Simulation summary

vdW-DF-cx run on Tl₂Cd₂(SO₄)₃ (P2₁3, no. 198) finished: modulus of elasticity in shear (isotropic) = 20.4 GPa, effective isotropic Young modulus Y = 51.3 GPa, aggregate Poisson's ratio = 0.255, c11 = 63.8 GPa, c12 = 20.5 GPa, c13 = 20.5 GPa; vs measured: C11 78 GPa (I (cubic), single crystal, Brillouin scattering), C12 30.6 GPa (I (cubic), single crystal, Brillouin scattering)
PBE+D3 run on Lu (P6₃/mmc, no. 194) finished: modulus of elasticity in shear (isotropic) = 35.4 GPa, effective isotropic Young modulus Y = 85.9 GPa, aggregate Poisson's ratio = 0.212, c11 = 98.7 GPa, c12 = 29.4 GPa, c13 = 22.3 GPa; vs measured: shear modulus 27.1 GPa (hcp, 300 K), Young's modulus 68.6 GPa, Poisson's ratio 0.261 (polycrystal, 295 K), C11 86.23 GPa (single crystal, ultrasonic), C12 32 GPa (hcp, single crystal, 300 K, adiabatic), C13 28 GPa (single crystal, ultrasonic)
r2SCAN0 run on niningerite (MgS) finished: modulus of elasticity in shear (isotropic) = 59.1 GPa, effective isotropic Young modulus Y = 143 GPa, aggregate Poisson's ratio = 0.210, c11 = 156 GPa, c12 = 45.5 GPa, c13 = 45.5 GPa
r2SCAN+D3 run on thenardite-type Cd₂SiO₄ finished: modulus of elasticity in shear (isotropic) = 46.3 GPa, effective isotropic Young modulus Y = 125 GPa, aggregate Poisson's ratio = 0.345, c11 = 205 GPa, c12 = 74.1 GPa, c13 = 139 GPa